Computed values

compound; symmetry; system; functional; remark; result; observed
In3P2As; I-4m2; -; PET-OMAD-S (machine-learned potential); -; "second-order elastic constant C44 39.21 GPa; Poisson's ratio νH in the Hill approximation 0.295; estimated Vickers hardness (empirical correlation) 4.397 GPa; longitudinal sound speed in the polycrystalline material 4.451 km/s; isotropic aggregate VS 2.399 km/s; elastic Debye temperature θD 268.0 K"; -
antiperovskite Ti3InC; Pm-3m; -; rev-vdW-DF2; -; "Poisson's ratio νH in the Hill approximation 0.252; longitudinal sound speed in the polycrystalline material 6.779 km/s; isotropic aggregate VS 3.902 km/s; elastic Debye temperature θD 521.1 K"; -
cooperite (PtS); -; at p = 12 GPa; PBEsol; -; "a 3.337 Å; cell length c 6.092 Å; crystallographic density Dx 11.12 g/cm^3; average nearest-neighbor distance 2.259 Å; minimum first-shell coordination distance d_min of Pt 2.259 Å; maximum distance from Pt to its first-shell neighbors 2.259 Å"; "PtS (cooperite, P42/mmc) at ambient pressure: a = 3.47, c = 6.1 Å; PtS (cooperite, tetragonal, P42/mmc) at ambient pressure: density = 10.04 g/cm³"
TiAg2Al; P4mm; on the lattice of TiCu2Al; r2SCAN; -; bulk resistivity at room temperature 13.6 μΩ·cm; -
fluorite CaF2; -; at p = 16 GPa; HSE06@PBE; -; calculated smallest direct gap 10.69 eV; CaF2 (fluorite, Fm-3m) at ambient pressure: smallest direct gap = 11.7 eV (single crystal, Γ15-Γ1 interband transition, above exciton peak, reflection spectra)
Hf2Pd; I4/mmm; using the Hf2Au cell parameters; RPBE; -; calculated electronic band gap 0.00 eV; -
CuAu-ordered InGaP2; P-4m2; +1.5% biaxial strain in the (001) plane; PBEsol; -; V/N 22.9 Å3/atom; -
tetragonal PdF2; -; -; PBEsol; -; density of electronic states g(E) within roughly 0.2 eV on either side of the Fermi level 0.765 states/eV per atom; -
Pt2CuIn; P4/mmm; using the Pt2CuAl cell parameters; r2SCAN; without LO-TO splitting; ω_max(Γ) 255 1/cm; -
Y2PS; P4/mmm; -; PBEsol; -; B0 98 GPa; -
Al; Fm-3m; -0.8% biaxial strain in the (111) plane; LDA; -; V/N 15.6 Å3/atom; unstrained Al (Fm-3m): volume = 16.60 Å³/atom (diffraction)
AlAs; -; -3% axial strain in the [110] direction; LDA; -; V/N 22.0 Å3/atom; unstrained AlAs (F-43m): volume = 22.67 Å³/atom (diffraction)
TiNbCN; P4/mmm; -; MACE-MPA-0 (machine-learned potential); -; "Hill shear modulus 166.8 GPa; VRH-averaged elastic modulus E 422.9 GPa; second-order elastic constant C11 535.6 GPa; second-order elastic constant C12 253.8 GPa; second-order elastic constant C13 160.4 GPa; second-order elastic constant C33 520.0 GPa"; TiNbCN (alloy, Fm-3m): Young's modulus = 460 GPa (sound velocity)
α-Ti; P6_3/mmc; -; PBEsol; -; V/N 16.6 Å3/atom; volume = 17.66 Å³/atom (diffraction)
NbWSi4; P4/mmm; -; PBEsol; -; "density of electronic states g(E) within roughly 0.2 eV on either side of the Fermi level 0.238 states/eV per atom; Hill shear modulus 169.7 GPa; VRH-averaged elastic modulus E 399.8 GPa; second-order elastic constant C11 340.0 GPa; second-order elastic constant C12 147.2 GPa; second-order elastic constant C13 105.0 GPa"; -
SrMg2N2; P-3m1; ε_biax = +1.6% in the (0001) plane; PBEsol; -; B0 90 GPa; -
InAl2P2As; I-4m2; ε_biax = +1.5% in the (001) plane; PBEsol+D3; -; "elastic strain energy 3.254 meV atom⁻¹; avg. in-plane stress (+ = tension) 1.493 GPa"; -
SiGeO4; Cmmm; -; r2SCAN; -; calculated smallest direct gap 3.919 eV; -
CdTe; -; ε_biax = -1.5% in the (110) plane; r²SCAN+D4; -; V/N 34.3 Å3/atom; unstrained CdTe (F-43m): volume = 34.01 Å³/atom (diffraction)
antifluorite Li2O; -; under +2.25% shear between [001] and [110]; GW (G0W0 from PBE); -; calculated electronic band gap 7.31 eV; unstrained Li2O (Fm-3m): band gap = 8.0 eV
B3 AlP; -; -1% axial strain in the [111] direction; PBEsol; -; "longitudinal sound speed in the polycrystalline material 7.958 km/s; isotropic aggregate VS 4.410 km/s; elastic Debye temperature θD 535.9 K"; unstrained AlP (F-43m): Debye temperature = 687 K (300 K)
NaCl-type BaSe; -; -; PBE+SOC; -; calculated electronic band gap 1.80 eV; band gap = 3.42 eV (NaCl type, single crystal, 2 K, indirect, X conduction band to Gamma valence band)
nickeline (NiAs); P6_3/mmc; ε_biax = +2% in the (0001) plane; PBEsol; -; εzz (z normal to the (0001) plane) -1.724 %; -
1T-SnSe2; P-3m1; -; PET-OMat-S+D3(BJ) (machine-learned potential); -; V/N 25.7 Å3/atom; volume = 25.64 Å³/atom (diffraction)
δ-TiH2; Fm-3m; ε_biax = +1% in the (001) plane; PET-MAD-S 1.6 (machine-learned potential); -; V/N 7.3 Å3/atom; unstrained TiH2 (Fm-3m): volume = 7.42 Å³/atom (diffraction)
Ru3Rh; P-6m2; -; PET-OMat-S (machine-learned potential); -; "Hill shear modulus 153.9 GPa; VRH-averaged elastic modulus E 390.6 GPa; second-order elastic constant C11 508.6 GPa; second-order elastic constant C12 169.8 GPa; second-order elastic constant C13 156.8 GPa; second-order elastic constant C33 555.5 GPa"; -
Y3Cu2Au; P-3m1; -; PET-OMAD-S (machine-learned potential); -; V/N 20.9 Å3/atom; -
GaBP2; P3m1; ε_biax = -2% in the (0001) plane; SevenNet-l3i5 (machine-learned potential); -; V/N 15.4 Å3/atom; -
AlB2-type ScB2; P6/mmm; -; PBEsol; -; "density of electronic states g(E) within roughly 0.2 eV on either side of the Fermi level 0.307 states/eV per atom; average vF 6.066 10⁵ m/s; directionally averaged bare plasma frequency 5.672 eV; in-plane Drude plasma frequency 5.801 eV; free-carrier plasma energy in the c direction 5.402 eV; (ρλ)_avg over directions 9.655 10⁻¹⁶ Ω m²"; -
B20 PtAl; P2_13; -; PET-OMAD-S (machine-learned potential); -; E_f -1.04 eV/atom; formation enthalpy = -47.95 kcal/mol (298 K)
RbAg3Br4; Pm-3m; -; PBE; -; effective mass of electrons 0.22 m_0; -
TiPtSi; F-43m; -; PBEsol; -; "Poisson's ratio νH in the Hill approximation 0.320; longitudinal sound speed in the polycrystalline material 5.554 km/s; isotropic aggregate VS 2.860 km/s; elastic Debye temperature θD 373.9 K"; -